Crystal, Symmetry, Case, experiment, Functional, Remark, Result
BaAgBi, P63/mmc, "substitutional calcium on the barium site (CaBa), 1 of 8 replaced", -, r²SCAN, -, substitution energy 0.76 eV
SrCu2O2, I41/amd, "substitutional titanium on the strontium site (TiSr), 1 of 6 replaced", undoped SrCu2O2 (I41/amd): band gap 3.3 eV, PBEsol, -, calculated widest DOS gap near the Fermi level E_F 0.440 eV; calculated gap between the highest occupied and lowest unoccupied levels 0.094 eV
PtCuTe4, P2/m, "neutral missing tellurium atom (VTe) (next to 1 Cu and 2 Pt), pure-element reservoirs, 48-atom supercell", -, PET-MAD-S 1.6 (machine-learned potential), -, defect formation enthalpy ΔH_f 1.13 eV
ZrSn3S5Te3, P3m1, "Br substituting for S (site 1 of 5), 1 in 15", -, HSE06+D3(BJ), -, substitution energy -0.16 eV
LaLuAl2O6, P4/mmm, -, -, HSE06, -, average electron effective mass 0.45 mₑ
NaBa2RuO6 (110), Fm-3m, thickness t = 5.8 Å, -, HSE06, -, maximum site-projected spin moment 0.522 μ_B
Hf2Zr2FeNiAs2, Pm, -, -, BEEF-vdW, doubtful: it includes the strain energy of another functional's geometry, mixing enthalpy with respect to Pm Zr4FeNiAs2 and Pm Hf4FeNiAs2 1.187 meV per atom
Ba2La4As3N2, I4/mmm, -, -, r²SCAN, -, N(E) within ~0.4 eV of E_F 0.253 states/eV per atom